| crystal | symmetry | system | theory | remark | result | measured |
|---|---|---|---|---|---|---|
| Co2 Fe2 Ga2 Ir1 Ni1 | No. 115 | point defect v_Ir^×, 32-atom supercell | r2SCAN | - | electronic density of states near the Fermi level (within about 0.4 eV) 0.487 states/eV per atom; spin polarization near the Fermi level -32.52 %; net spin magnetisation per cell 37.23 Bohr magnetons; maximum atom-resolved spin moment 3.031 Bohr magnetons | - |
| Pd2 Pt6 Ru1 | No. 71 | - | PET-OMat-S (machine-learned potential) | - | formation energy 0.00 eV atom⁻¹ | - |
| La1 Te4 Tl5 (010) surface | No. 12 | thickness t = 9.2 Å | r2SCAN | - | ionisation energy 4.59 eV | - |
| Au4 Cu4 In1 | No. 87 | - | PBEsol | - | lowest q = 0 optical phonon frequency ν_opt (minus sign if imaginary) 46.76 cm⁻¹ | - |
| KAuCl4 | P21/c | - | r2SCAN | - | cell volume per atom 28.5 Å³ per atom | volume 27.61 Å³/atom (diffraction) |
| Au1 Ca2 Pd1 | - | (010)-oriented film, ~9 Å thick, indexed on the ordered crystal's axes | HSE06 | - | computed energy band gap 0.00 eV | - |
| Cl3 Pu1 | No. 176 | point defect La_Pu, on 1 of 6 sublattice sites | LDA+U | - | net spin magnetisation per cell 25 Bohr magnetons; maximum atom-resolved spin moment 5.107 Bohr magnetons | - |
| La5Sb3Br | P63/mcm | neutral Sb vacancy, 36-atom cell, from the pure elements | optB88-vdW | doubtful: it includes the strain energy of another functional's geometry | formation energy 4.06 eV | - |